{"compound": "RbAgPtF6", "space_group": "P312", "method": "PET-MAD-S 1.6 (machine-learned potential)", "elastic stiffness c44 [GPa]": 10.92, "VRH Poisson's ratio": 0.408, "polycrystalline longitudinal sound velocity [km/s]": 2.519, "shear sound speed (polycrystalline) [km/s]": 0.995, "θD from the mean sound velocity [K]": 124.6}
{"compound": "BaCo4O7", "space_group": "P63/m", "method": "r2SCAN", "remark": "not the ground state", "V/N [A^3/atom]": 12.0}
{"compound": "FeCo4Cu3", "space_group": "Pmmm", "system": "+3% biaxial strain parallel to (100)", "method": "PET-OMat-S (machine-learned potential)", "energy relative to the unstrained structure [meV per atom]": 7.905, "avg. in-plane stress (+ = tension) [GPa]": 3.176}
{"compound": "LaAg2GeSb", "space_group": "P4/nmm", "method": "LDA", "remark": "doubtful: it includes the strain energy of another functional's geometry", "E_f [eV per atom]": -0.47}
{"compound": "ErIrSi3", "space_group": "I4mm", "system": "+1.6% uniaxial strain along [001]", "method": "PBEsol", "DOS within ~0.2 eV of EF [states/eV per atom]": 1.610, "spin polarization around the Fermi energy [%]": -84.96, "largest local spin magnetic moment μ_spin [Bohr magnetons]": 2.466, "energy relative to the unstrained structure [meV per atom]": 2.176, "uniaxial stress σ (positive in tension) [GPa]": 2.706}
{"compound": "BaLu2PdO5", "space_group": "P4/mbm", "method": "r2SCAN", "calculated energy gap [eV]": 2.29}
{"compound": "Pt7Sn", "space_group": "Fm-3m", "method": "LDA", "V/N [A^3/atom]": 15.3}
{"compound": "ScAgSe2", "space_group": "P-3m1", "system": "+1.5% biaxial strain parallel to (10-10)", "method": "AM05", "calculated energy gap [eV]": 0.48}
{"compound": "Pb5Ge6C", "space_group": "P3m1", "system": "lattice fixed to that of Sn5Ge6C", "method": "HSE06", "calculated energy gap [eV]": 0.00}
{"compound": "Mo3PtB4", "space_group": "Pmmm", "system": "+1% uniaxial strain parallel to [100]", "method": "PET-OMat-S (machine-learned potential)", "energy relative to the unstrained structure [meV per atom]": 0.780, "uniaxial stress σ (positive in tension) [GPa]": 2.371}
{"compound": "Ga2Te5", "space_group": "C2/m", "method": "PBEsol", "E_f [eV per atom]": -0.05}
{"compound": "Sn3O4", "space_group": "P21/c", "system": "-1.5% uniaxial strain parallel to [001]", "method": "r2SCAN+rVV10", "harmonic average of the effective mass of holes over crystal directions [m0]": 2.869, "energy relative to the unstrained structure [meV per atom]": 1.063, "uniaxial stress σ (positive in tension) [GPa]": -1.335}
{"compound": "Hf3ZrO8", "space_group": "P-4m2", "system": "-1% biaxial strain in the (001) plane", "method": "PBEsol", "V/N [A^3/atom]": 10.7}
{"compound": "SnGe3S2Te2", "space_group": "R-3m", "method": "WC", "remark": "doubtful: it includes the strain energy of another functional's geometry", "E_f [eV per atom]": -0.30}
{"compound": "Ca4ZnTe5", "space_group": "R-3m", "method": "PET-MAD-S 1.6 (machine-learned potential)", "arithmetic mean of the Voigt and Reuss shear moduli [GPa]": 7.43, "E_VRH [GPa]": 21.06, "elastic stiffness c11 [GPa]": 53.20, "elastic stiffness c12 [GPa]": 43.28, "elastic stiffness c13 [GPa]": 29.18, "elastic stiffness c33 [GPa]": 72.35}
{"compound": "MnFe3", "space_group": "R-3m", "system": "+1.2% uniaxial strain along [0001]", "method": "PBEsol", "V/N [A^3/atom]": 10.8}
{"compound": "Ba2PbZr3O9", "space_group": "C2", "system": "+1.2% biaxial strain parallel to (100)", "method": "r2SCAN", "energy relative to the unstrained structure [meV per atom]": 3.386, "avg. in-plane stress (+ = tension) [GPa]": 3.242}
{"compound": "ZrTiVN4", "space_group": "Cmc21", "method": "PBEsol", "E_f [eV per atom]": -1.45}
{"compound": "rhombohedral perovskite LaNiO3", "system": "+1.2% uniaxial strain parallel to [1-100]", "method": "PBEsol", "V/N [A^3/atom]": 10.9, "lab value": "unstrained LaNiO3 (R-3c): volume = 11.25 Å³/atom (diffraction)"}
{"compound": "NiNb2Se6", "space_group": "C2/m", "method": "HSE06", "calculated energy gap [eV]": 0.00}
{"compound": "Mg5BeNiO8", "space_group": "Immm", "method": "PBEsol", "E_f [eV per atom]": -2.30}
{"compound": "SrPd4O8", "space_group": "R-3m", "system": "+3% biaxial strain parallel to (0001)", "method": "AM05", "V/N [A^3/atom]": 15.3}
{"compound": "SrBiO3", "space_group": "P21/c", "system": "+0.75% shear strain between [100] and [010]", "method": "HSE06", "average distance from each atom to its closest neighbor [angstrom]": 2.211, "distance from bismuth to the closest atom in its first coordination shell [angstrom]": 2.103, "largest Bi–ligand distance in the first coordination shell [angstrom]": 2.339}
{"compound": "Hf8Ru3Pt", "space_group": "P4/mmm", "method": "PET-OMat-S (machine-learned potential)", "remark": "without LO-TO splitting", "top zone-centre optical mode [cm⁻¹]": 177}